Computed values

## WTiO₅ (100) surface [Pmn2₁], 9.5 Å film
PBE results
EA: 5.3 eV

## Co2Pd [P-3m1], (11-20) surface, 3.8 Å film
MEAM (force field) results
γ_surf: 2.0 J/m^2

## TaWS3Te [P3m1], Cr substituting for W, 1 in 4
LDA results
remark: doubtful: it includes the strain energy of another functional's geometry
substitution energy E_sub: 0.3 eV

## vanadium monoselenide (10-10) surface [P6₃/mmc], 12.7 Å film
PBEsol results
mean nearest-neighbour distance: 2.499 Å
distance between the top and bottom atomic planes of the slab: 11.53 Å
minimum atomic pair distance r_min: 2.439 Å

## GaAlO3 [R3c], (11-20) surface, 9.9 Å film
HSE06@PBE results
calculated energy band gap: 3.8 eV
observed: GaAlO3 (alloy, R-3c): band gap 6.45 eV (film, XPS energy-loss onset)

## Au₂Sc₃CsTe₆ (110) surface [C2/m], 4.0 Å film
LDA results
γ_surf: 0.5 J/m^2

## fcc titanium (001) surface, 10.3 Å film
LDA results
workfunction: 4.0 eV
observed: Ti (P63/mmc): work function 4.1 eV (photoelectric)

## In₂SeS (100) surface [Pmn2₁], 8.2 Å film
SCAN results
calculated direct band gap: 1.550 eV

## CaAl2Si2-type Cd₂BaAs₂ [P-3m1]
r2SCAN results
calculated energy band gap: 0.7 eV
observed: band gap 0.4 eV (CaAl2Si2-type trigonal, ceramic, four-probe electrical resistivity versus temperature)

## RbCaF3 [Pm-3m], K substituting for Rb, 1 in 7
LDA results
calculated widest band gap in the vicinity of the Fermi level: 6.178 eV
calculated E_LUMO − E_HOMO: 6.178 eV
observed: undoped RbCaF3 (Pm-3m): band gap 10.9 eV

## Ge₂Si₃ [P-1], As incorporated on the Ge sublattice (As_Ge) (next to 2 Ge and 2 Si), 1 in 16
LDA results
remark: doubtful: it includes the strain energy of another functional's geometry
substitution energy E_sub: 0.5 eV

## β-GaS [P63/mmc], sheet, 1 layer
HSE06@PBE results
E_vac − E_VBM: 6.8 eV
observed: GaS (P63/mmc): ionisation energy 6.5 eV (ultraviolet photoemission in ultrahigh vacuum)

## W2S3Te [Pmn21], sheet, 3 layers
PBE+D3(BJ) results
remark: doubtful
workfunction: 5.7 eV

## chromium trioxide [Ama2], Mo incorporated on the Cr sublattice (Mo_Cr), 1 in 8
PBE+D3(BJ) results
unit-cell parameter a: 5.810 Å
lattice parameter b: 8.527 Å
c-axis lattice parameter: 4.786 Å
average nearest-neighbor distance at the 4-coordinate dopant site: 1.790 Å
volume change per atom: 0.666 %

## rutile germanium dioxide (001) surface, 5.8 Å film
PBEsol results
E_vac − E_VBM: 8.2 eV

## AlTlPAs [P3m1]
PBEsol results
unit-cell parameter a: 4.119 Å
c-axis lattice parameter: 6.758 Å
volumetric mass density: 5.639 g/cm³
mean nearest-neighbour distance: 2.449 Å
minimum atomic pair distance r_min: 2.369 Å

## Al₆MoTi [P4/mmm], Zr incorporated on the Ti sublattice (Zr_Ti), under -1.2% of biaxial strain in the (001) plane, 1 in 4
PBE results
remark: doubtful: it includes the strain energy of another functional's geometry
substitution energy E_sub: 0.1 eV

## ZnHgS₂ [P6₃mc], neutral vacancy on the S sublattice (V_S) (next to 1 Hg and 3 Zn), 32-atom cell, from the pure elements
PBE results
remark: doubtful: it includes the strain energy of another functional's geometry
ΔE_f: 1.6 eV

## SnPtS2Se2 [P2/m]
GLLB-SC results
average electron effective mass: 0.65 m_e

## Ge3C [P3m1], (11-20) surface, 7.2 Å film
PET-OMat-S (machine-learned potential) results
γ_surf: 0.4 J/m^2

## manganese(II) oxide [R-3m], Cl incorporated on the O sublattice (Cl_O), 1 in 14
PBE results
calculated widest band gap in the vicinity of the Fermi level: 0.854 eV
calculated E_LUMO − E_HOMO: 0.000 eV
observed: undoped MnO (Fm-3m): band gap 3.7 eV

## Rh₄SrBaGe₄ [C2/m], neutral interstitial Rh (Rhᵢ), 30-atom cell
WC results
near-Fermi-level density of states (DOS, window half-width ≈ 0.4 eV): 0.361 states/eV per atom

## rock-salt PbSe [Fm-3m], (001) surface, 12.2 Å film
PW91 results
EA: 3.6 eV
observed: PbSe (Fm-3m): electron affinity 4.2 eV

## K₂GeAs₂ [Ibam], neutral vacancy on the As sublattice (V_As), 30-atom cell
r2SCAN results
average nearest-neighbor outward relaxation at the defect site: -0.103 Å
maximum host-atom displacement Δr_max: 0.312 Å

## Ga₃In₂As₃Sb₂ [P1], Ge incorporated on the Sb sublattice (Ge_Sb) (next to 1 Ga and 3 In), 1 in 6
r2SCAN results
unit-cell parameter a: 4.232 Å
lattice parameter b: 4.232 Å
c-axis lattice parameter: 17.64 Å
average nearest-neighbor distance at the 4-coordinate dopant site: 2.548 Å
volume change per atom: -1.753 %

## titanium dioxide-II, P incorporated on the O sublattice (P_O), 1 in 16
PBEsol results
unit-cell parameter a: 4.576 Å
lattice parameter b: 5.854 Å
c-axis lattice parameter: 4.990 Å
average nearest-neighbor distance at the 3-coordinate dopant site: 2.212 Å
volume change per atom: 8.754 %

## NbTaC₂ [P-6m2]
PBE results
near-Fermi-level density of states (DOS, window half-width ≈ 0.4 eV): 0.420 states/eV per atom
arithmetic mean of the Voigt and Reuss shear moduli: 144.1 GPa
E_Hill: 373.9 GPa
c11: 573.4 GPa
c12: 182.1 GPa
c13: 164.0 GPa

## CaMn2P2 [P-3m1], (11-20) surface, 5.6 Å film
PBEsol results
workfunction: 3.5 eV

## vulcanite CuTe [Pmmn], neutral Te vacancy, 32-atom cell, Te-rich
PET-OMat-S (machine-learned potential) results
remark: doubtful: it includes the strain energy of another functional's geometry
ΔE_f: 1.2 eV

## K₉Te₃H₂F [P-3m1], Cl incorporated on the Te sublattice (Cl_Te) (site 2 of 2), 1 in 6
PBEsol results
average nearest-neighbor distance at the 12-coordinate dopant site: 3.587 Å
volume change per atom: 3.007 %

## Co₂ThSi₂ [I4/mmm]
MACE-MPA-0 (machine-learned potential) results
arithmetic mean of the Voigt and Reuss shear moduli: 81.08 GPa
E_Hill: 206.2 GPa
c11: 253.9 GPa
c12: 91.48 GPa
c13: 104.9 GPa
c33: 243.9 GPa

## SnGe2Te3 [Cm], (010) surface, 4.3 Å film
r2SCAN results
EA: 4.1 eV